Within PBE, Pd4GeSi3 [Pm] is found to have a density of states N(E) averaged over approximately E_F ± 0.2 eV of 0.245 states/eV per atom.

ZnGeTi2O6 [R3] (-1% isotropic strain within the (0001) plane) was studied in r2SCAN, where its direction-averaged hole mass m_h (harmonic mean) equals 4.062 mₑ, its strain-induced change in total energy equals 1.375 meV per atom and its mean in-plane stress (negative in compression) equals -2.030 GPa.

Within PBEsol, wurtzite AlN [P63mc] (+0.5% biaxial strain in the (0001) plane) is found to have a strain-induced change in total energy of 0.689 meV per atom and a mean in-plane stress (negative in compression) of 2.221 GPa.

Within PET-OMat-S+D3(BJ) (machine-learned potential), ScInAlN3 [Imm2] (under uniaxial strain of -0.5% in the [100] direction) is found to have an atomic volume of 10.8 Å³ per atom.

Within PBE, marcasite-type OsP2 [Pnnm] (remark: without LO-TO splitting) is found to have a highest optical phonon frequency at Γ of 524 cm^-1.

As measured, unstrained LaHfNO2 (Pnma) has a band gap of 3.35 eV. Within PBEsol, LaHfNO2 [Pmma] (lattice parameters set to LaTiNO2 values) is found to have a computed min. direct gap of 1.217 eV.

TiCoPd3Si10 [R3m] was studied in PET-OMat-S (machine-learned potential), where its bulk elastic modulus equals 124 GPa.

As measured, CsPbBr1.5Cl1.5 (alloy, Pnma) at ambient pressure has a band gap of 2.72 eV. Within PBEsol, Cs2Pb2Cl3Br3 [P-4m2] (under an applied pressure of 4 GPa) is found to have a computed min. direct gap of 1.262 eV.

Within GFN1-xTB (tight binding), a freestanding sheet of W2S3Se (in-plane strain: +3%, biaxial) is found to have a computed min. direct gap of 1.685 eV.

Mg3Zn2O5 [R-3m] (under an applied pressure of 8 GPa) was studied in PBE, where its atomic volume equals 9.4 Å³ per atom.

In the lab, LaOI (P4/nmm) shows a band gap of 4.82 eV (powder, diffuse reflectance). Within GW (G₀W₀@PBE), LaOI [P4/nmm] is found to have a computed min. direct gap of 5.445 eV.

AuCu3-type ThSn3 [Pm-3m] was studied in optB86b-vdW, where its lowest zone-center optical phonon frequency (negative if imaginary) equals 76.76 cm^-1.